DFT results

When ZrSiC₂ (No. 186) is calculated with optB88-vdW (remark: doubtful: it includes the strain energy of another functional's geometry), the formation energy per atom is -0.09 eV per atom.

When Ge₅Sn₃ (No. 156) is calculated with DFT (PBE), the cell parameter a is 4.309 Å, the lattice constant c is 14.12 Å, the crystal density is 5.261 g/cm3, the average nearest-neighbour interatomic distance is 2.583 Å, the min. Sn–1NN distance is 2.656 Å and the longest Sn–X distance (X = first-shell neighbor) is 2.880 Å.

When HSe (P41212) is calculated with r2SCAN+D3(BJ), the mean atomic volume is 18.2 Å3/atom.

We ran PW91 on α-CsSnI3 (Pm-3m) (+1.6% uniaxial strain along [001]) and found that its mean atomic volume is 50.5 Å3/atom. In experiments on unstrained CsSnI3 (Pnma), the volume is 43.59 Å³/atom (300 K, diffraction).

When PbSi3C2Ge2 (P3m1) (on the lattice of SnSi3C2Ge2) is calculated with DFT (r2SCAN), the mean density of states in a window of roughly ±0.4 eV centred on EF is 0.229 states/eV per atom.

We ran DFT-LDA on TiMgO₃ (No. 140) (at p = 2 GPa) and found that its calculated band gap Eg is 2.06 eV. In experiments on TiMgO3 (R-3) at ambient pressure, the band gap is 3.7 eV (298 K).

We ran DFT (PBE) on SnZr₂HfO₈ (No. 25) and found that its formation energy per atom is -2.91 eV per atom.

We ran DFT-LDA on SnSiO₄ (No. 65) and found that its mean atomic volume is 9.7 Å3/atom.

When Ti₂SnBa₃O₉ (No. 38) is calculated with DFT (r2SCAN) (remark: doubtful), the directionally averaged hole effective mass (harmonic mean) is 1.222 m0.

We ran DFT (PBEsol) on AlSb (at p = 1.5 GPa) and found that its mean atomic volume is 28.3 Å3/atom. When AlSb (F-43m) at ambient pressure is measured, the volume is 28.86 Å³/atom (diffraction).

We ran PET-OMat-S (machine-learned potential) on Ba3HfTi2O9 (P4/mmm) (at 9 GPa) and found that its mean atomic volume is 13.0 Å3/atom.

When Ge₄SSe₃ (No. 4) (+1.2% axial strain in the [010] direction) is calculated with rev-vdW-DF2, the cell parameter a is 7.637 Å, the cell length b is 4.422 Å, the lattice constant c is 11.51 Å, the crystal density is 5.066 g/cm3, the average nearest-neighbour interatomic distance is 2.543 Å and the min. Ge–1NN distance is 2.462 Å.